r2SCAN run on RhGeS (P2₁) finished: calculated band gap = 0.6 eV
r2SCAN run on TbNi₅Ge₃ (Pnma) (remark: 4f levels left out) finished: calculated band gap = 0.0 eV
r2SCAN run on YSc₄Pt₅ (P4/mmm) finished: calculated band gap = 0.0 eV
HSE06 run on thorium oxide selenide (ThOSe) (P4/nmm) finished: calculated band gap = 1.6 eV; vs measured: band gap 1.65 eV (single crystal, single-crystal optical absorption)